{"compound": "Cu₃FeN₆Si₆", "space_group": "P-31m", "method": "SCAN", "calculated band gap [eV]": 0.00}
{"compound": "Ge₂PbSi₅", "space_group": "P3m1", "method": "GGA-PBEsol", "density of states within about 0.2 eV of the Fermi level [states/eV per atom]": 0.214, "shear modulus (Hill average) [GPa]": 31.57, "Young's modulus (Hill average) [GPa]": 82.64, "elastic constant C11 [GPa]": 116.2, "elastic constant C12 [GPa]": 55.72, "elastic constant C13 [GPa]": 44.65}
{"compound": "Ta₃B₂ (tantalum boride)", "space_group": "P4/mbm", "method": "r²SCAN", "remark": "doubtful: it includes the strain energy of another functional's geometry", "energy of formation [eV per atom]": -0.72}
{"compound": "wurtzite boron nitride", "system": "shear strain of +2.25% between the [1-100] and [11-20] directions", "method": "optPBE-vdW", "energy relative to the unstrained cell [meV/atom]": 3.754, "shear stress [GPa]": 8.870}
{"compound": "Ga₂NP", "space_group": "P-4m2", "method": "PBEsol+D4", "remark": "without LO-TO splitting", "top optical phonon [cm⁻¹]": 545}
{"compound": "TiRhCuPb", "space_group": "F-43m", "method": "revTPSS", "calculated band gap [eV]": 0.00}
{"compound": "MgCd3O4", "space_group": "P-43m", "method": "GGA-PBEsol", "lowest optical phonon at the zone centre (negative if imaginary) [cm⁻¹]": 76.39}
{"compound": "LaRu₂In₂C (lanthanum ruthenium indium carbide)", "space_group": "P4/mmm", "method": "HSE06", "lowest optical phonon at the zone centre (negative if imaginary) [cm⁻¹]": 65.37}
{"compound": "MgZn4SeTe4", "space_group": "Imm2", "system": "-2.4% uniaxial strain along [001]", "method": "HSE06", "calculated smallest direct gap [eV]": 2.268}
{"compound": "AsBaISr", "space_group": "R3m", "system": "(11-20)-plane biaxial strain: +0.8%", "method": "HSE06", "calculated band gap [eV]": 2.07}
{"compound": "Hf-Ti-Os-Al compound HfTi₂Os₃Al₆", "space_group": "Imm2", "method": "PET-OMat-S (machine-learned potential)", "shear modulus (Hill average) [GPa]": 52.60, "Young's modulus (Hill average) [GPa]": 143.1, "Poisson's ratio (Hill average)": 0.360, "longitudinal speed of sound in a polycrystal [km/s]": 5.107, "transverse speed of sound in a polycrystal [km/s]": 2.389, "elastic Debye temperature [K]": 323.9}
{"compound": "Cl₂Hg₃Te₂", "space_group": "I2₁3", "method": "AM05", "mean electronic relative permittivity": 6.975, "long-wavelength refractive index (mean over directions)": 2.641, "birefringence (extraordinary less ordinary index)": 0.000, "experiment": "refractive index = 2.68 (at 700 nm, measured dispersion)"}